At the OFR2 level, fcc PdH shows a volume of 8.5 Å³/atom. In the lab, it shows a volume of 8.52 Å³/atom (diffraction). According to vdW-DF-cx, Li₂ZnGe (F-43m, #216) has a volume of 14.3 Å³/atom. In the lab, it shows a volume of 14.28 Å³/atom (diffraction). At the AM05 level, CrB-type ScSi (Cmcm) shows a volume of 17.6 Å³/atom. At the r²SCAN0 level, CeN (Fm-3m, #225) shows a volume of 17.6 Å³/atom. Measurements on it find a volume of 15.73 Å³/atom (diffraction). At the PBE0 level, rutile-type FeF₂ shows a volume of 12.3 Å³/atom. Experimentally, FeF2 (P42/mnm) has a volume of 12.17 Å³/atom (diffraction). At the PET-OMat (a learned potential that was trained on PBE), at its own relaxed structure and not DFT's level, Sc₅Pb₃ (P6₃/mcm, #193) shows a volume of 24.6 Å³/atom. As measured, it has a volume of 23.90 Å³/atom (diffraction). At the LAK level, NaSb (P2₁/c, #14) shows a volume of 30.9 Å³/atom. When it is measured, the volume is 29.80 Å³/atom (diffraction). According to B3LYP, senarmontite (Sb₂O₃) has a volume of 21.2 Å³/atom. Experiment gives it a volume of 17.17 Å³/atom (diffraction). At the optB88-vdW level, CsTa₃O₆(SeO₃)₂ (P-3m1, #164) shows a volume of 15.7 Å³/atom. When it is measured, the volume is 15.47 Å³/atom (293 K, diffraction). According to SCAN, orthorhombic Cd₂SnO₄ has a volume of 12.7 Å³/atom. Experimentally, it has a volume of 12.51 Å³/atom (diffraction). According to r²SCAN0, 1T-SnSe₂ has a volume of 27.5 Å³/atom. When SnSe2 (P-3m1) is measured, the volume is 25.73 Å³/atom (diffraction). According to r²SCAN+D4, Cs3Cu2I5 (Pnma) has a volume of 42.5 Å³/atom. As measured, it has a volume of 42.57 Å³/atom (diffraction). At the AM05 level, FeSi-type RuGe shows a volume of 14.0 Å³/atom. According to r2SCAN, Dy₂S₃ (Pnma, #62) has a volume of 21.5 Å³/atom. In experiments on it, the volume is 21.40 Å³/atom (diffraction). At the PBE level, zinc-blende GaP (F-43m) shows a volume of 20.9 Å³/atom. As measured, it has a volume of 20.24 Å³/atom (diffraction). According to SCAN, zinc-blende GaN (F-43m, #216) has a volume of 11.4 Å³/atom. In experiments on GaN (P63mc), the volume is 11.52 Å³/atom (diffraction). According to r²SCAN+D4, FeB-type LaSi (Pnma) has a volume of 25.6 Å³/atom. Experiment gives it a volume of 25.16 Å³/atom (diffraction). At the LDA level, cubic CaZrO₃ (Pm-3m, #221) shows a volume of 13.4 Å³/atom. In experiments on it, the volume is 12.99 Å³/atom (diffraction). According to PBE, CsMnBr₃ (P6₃/mmc, #194) has a volume of 34.6 Å³/atom. Experiment gives it a volume of 32.76 Å³/atom (diffraction). According to revPBE+D3, monoclinic LaVO₄ has a volume of 13.9 Å³/atom. As measured, LaVO4 (P21/c) has a volume of 13.90 Å³/atom (293 K, diffraction). At the LDA level, BN (F-43m, #216) shows a volume of 5.7 Å³/atom. When it is measured, the volume is 5.91 Å³/atom (diffraction). At the HSE06+D3 level, B2 PdAl (Pm-3m, #221) shows a volume of 13.6 Å³/atom. At the HSE06 level, double perovskite Sr₂InNbO₆ (P2₁/c, #14) shows a volume of 13.3 Å³/atom. In the lab, it shows a volume of 13.36 Å³/atom (diffraction). According to vdW-DF2, stibnite Sb₂S₃ (Pnma, #62) has a volume of 28.7 Å³/atom. In experiments on it, the volume is 24.30 Å³/atom (diffraction). At the RPBE level, zinc-blende ZnS (F-43m, #216) shows a volume of 20.9 Å³/atom. As measured, it has a volume of 20.51 Å³/atom (diffraction). At the rVV10 level, Cs₂TeI₆ (Fm-3m, #225) shows a volume of 44.8 Å³/atom. According to PBE+D3, rhombohedral Bi₂Se₃ has a volume of 28.3 Å³/atom. In the lab, it shows a volume of 28.38 Å³/atom (diffraction). According to RPBE, marcasite FeTe2 (Pnnm) has a volume of 21.9 Å³/atom. In the lab, it shows a volume of 21.44 Å³/atom (diffraction). According to optB88-vdW, B2 ScPt has a volume of 17.9 Å³/atom. As measured, it has a volume of 17.48 Å³/atom (diffraction). At the HSEsol level, Ge-I shows a volume of 22.3 Å³/atom. In the lab, it shows a volume of 22.64 Å³/atom (298 K, diffraction). According to vdW-DF3-opt2, NiO (Fm-3m) has a volume of 9.0 Å³/atom. Measurements on it find a volume of 9.12 Å³/atom (diffraction). At the HSE06 level, BeAl₆O₁₀ (P2₁/c, #14) shows a volume of 8.6 Å³/atom.